First-principles data

At the r2SCAN level, Ba2ZrS4 [I4/mmm] (+1% biaxial strain in the (001) plane, other dimensions held) shows a calculated smallest valence-to-conduction band gap at the same k-point of 1.099 eV.
According to PBE0, wurtzite GaSb [P63mc] (at 0.5 GPa) has a calculated smallest valence-to-conduction band gap at the same k-point of 1.064 eV. Measurements on GaSb (P63mc) find a band gap of 0.84 eV (nanostructure, monochromated valence EELS onset).
At the PBEsol level, Cd5S2Se2Te [I-4m2, no. 119] shows a calculated smallest valence-to-conduction band gap at the same k-point of 0.423 eV.
At the PBE level, BAlN2 [P3m1, no. 156] shows a calculated smallest valence-to-conduction band gap at the same k-point of 4.989 eV.
According to HSE06@PBE, MgZnO2 [R3m] (-1.6% biaxial strain in the (0001) plane) has a calculated smallest valence-to-conduction band gap at the same k-point of 3.378 eV. When MgZnO2 (alloy, P63mc) is measured, the band gap is 4.5 eV (film).
According to HSE06@PBE, Hf3Si3N8 [R3, no. 146] has a calculated smallest valence-to-conduction band gap at the same k-point of 4.053 eV.
At the revPBE level, ordered Cd0.5Zn0.5S [P3m1, no. 156] (biaxially strained by -1.2% in the (10-10) plane) shows a calculated smallest valence-to-conduction band gap at the same k-point of 1.410 eV.
At the PBEsol level, Zr2GeSiO8 [I-4] shows a calculated smallest valence-to-conduction band gap at the same k-point of 4.073 eV.
According to HSE06, a sheet of TiSn2Se6 (+3% uniaxial strain along a shortest lattice vector) has a calculated smallest valence-to-conduction band gap at the same k-point of 1.351 eV.
According to LAK, GeSi2N4 [Pm, no. 6] has a calculated smallest valence-to-conduction band gap at the same k-point of 4.700 eV.
According to PBEsol, La8N4S3Se3 [Pm, no. 6] has a calculated smallest valence-to-conduction band gap at the same k-point of 1.476 eV.
According to WC, Bi2RuTiO6 [R-3, no. 148] has a calculated smallest valence-to-conduction band gap at the same k-point of 0.635 eV.
According to PW91, Cd3SeTe2 [P3m1, no. 156] (ordering with P3m1 symmetry, 33% of pairs unlike) has a calculated smallest valence-to-conduction band gap at the same k-point of 0.314 eV.
At the r2SCAN+D3(BJ) level, rock-salt calcia [Fm-3m, no. 225] shows a calculated smallest valence-to-conduction band gap at the same k-point of 4.611 eV. In experiments on it, the smallest direct gap is 7.08 eV (assigned to Γ though others put the least direct gap at X, at an unstated temperature).
According to PBE+D3, beta-tritin tetranitride has a calculated smallest valence-to-conduction band gap at the same k-point of 0.183 eV. When Sn3N4 (γ, spinel, Fd-3m) is measured, the band gap is 1.6 eV (direct, approximate).
According to HSE06, InGa2N3 [P63mc] has a calculated smallest valence-to-conduction band gap at the same k-point of 1.565 eV.
According to optB88-vdW, ordered Al1.5Ga0.5O3 [R3, no. 146] has a calculated smallest valence-to-conduction band gap at the same k-point of 4.686 eV. In experiments on Al1.5Ga0.5O3 (alloy, R-3c), the band gap is 7.88 eV (film, XPS energy-loss onset).
According to r2SCAN, ordered Zr0.5Ti0.5O2 [Pmma, no. 51] has a calculated smallest valence-to-conduction band gap at the same k-point of 2.616 eV. Measurements on Zr0.5Ti0.5O2 (alloy, Pbcn) find a band gap of 3.65 eV (diffuse reflectance at room temperature).
At the LDA level, magnesium scandium sulfide thiospinel (Fd-3m input geometry) shows a calculated smallest valence-to-conduction band gap at the same k-point of 1.336 eV. Experiment gives it a band gap of 3.0 eV (powder, 300 K, optical).
According to GW (G₀W₀@PBE), cesium hexafluorobromate(V) [R-3, no. 148] has a calculated smallest valence-to-conduction band gap at the same k-point of 6.984 eV.
At the HSE03 level, Ta2Mo2O11 [R-3m] shows a calculated smallest valence-to-conduction band gap at the same k-point of 3.749 eV.
At the r2SCAN level, PbSc2TiO6 [R32, no. 155] (pressure: 9 GPa) shows a calculated smallest valence-to-conduction band gap at the same k-point of 1.947 eV.
At the HSE06@PBE level, BaAlSiH [P3m1] shows a calculated smallest valence-to-conduction band gap at the same k-point of 1.743 eV.
According to HSE06, Sc8InGaN10 [P-1] has a calculated smallest valence-to-conduction band gap at the same k-point of 2.189 eV.
According to GW (G₀W₀@PBE), TiSi2O6 [C222, no. 21] has a calculated smallest valence-to-conduction band gap at the same k-point of 7.237 eV.
According to LDA, Sc2Ge2Te5 [P-3m1, no. 164] ((0001) plane strained biaxially by -3%, remaining dimensions unchanged) has a calculated smallest valence-to-conduction band gap at the same k-point of 0.765 eV.
According to HSE06, B1 rubidium chloride ((001) plane strained biaxially by +3%, remaining dimensions unchanged) has a calculated smallest valence-to-conduction band gap at the same k-point of 6.055 eV. When unstrained RbCl (Fm-3m) is measured, the band gap is 8.3 eV.
According to LDA, WMo3Se8 [Pmm2] (+1.5% uniaxial strain along [100]) has a calculated smallest valence-to-conduction band gap at the same k-point of 1.212 eV.
At the PBE0@PBE level, In3AlB2N6 [Cm] (at 2.5 GPa) shows a calculated smallest valence-to-conduction band gap at the same k-point of 2.442 eV.
At the HSE06 level, TiGeSi2O8 [Immm] (+2% biaxial strain in the (100) plane) shows a calculated smallest valence-to-conduction band gap at the same k-point of 3.482 eV.
At the PBEsol+D3 level, B2NP [P-4m2, no. 115] shows a calculated smallest valence-to-conduction band gap at the same k-point of 0.258 eV.
At the RPBE+D3 level, In2SeS [Pmn21] shows a calculated smallest valence-to-conduction band gap at the same k-point of 1.461 eV.